Simulation summary

According to LDA, Si2GeN4 in #11 (under biaxial strain of -1.2% in the (100) plane) has a calculated minimum vertical band gap of 4.111 eV.

At the PBE+D3(BJ) level, InAuCl4 in #12 shows a calculated minimum vertical band gap of 0.972 eV.

At the HSE03 level, α-germanium monotelluride (+1.6% (11-20) biaxial strain, out-of-plane dimension fixed) shows a calculated minimum vertical band gap of 0.829 eV.

At the HSE06@PBE level, Hf3GeO8 in Pmm2 (at 3 GPa) shows a calculated minimum vertical band gap of 3.736 eV.

According to HSE06@PBE, SnGe2SiO8 in Immm (+4.5% uniaxial strain along [001]) has a calculated minimum vertical band gap of 3.693 eV.

At the LDA (VWN) level, demicheleite-(Br) (bismuth sulfide bromide) (under biaxial strain of -1.5% in the (100) plane) shows a calculated minimum vertical band gap of 1.865 eV. Measurements on BiSBr (Pnma) find a smallest direct gap of 2.03 eV (film, photothermal deflection spectroscopy).

According to HSE06+D4, 4H-SiC in P63mc (started as P63mc (form 2)) has a calculated minimum vertical band gap of 4.393 eV. Experimentally, SiC (3C, F-43m) has a smallest direct gap of 6.0 eV (298 K).

At the PBE level, MoW2O9 in #65 (-1.6% [001] uniaxial strain) shows a calculated minimum vertical band gap of 0.976 eV.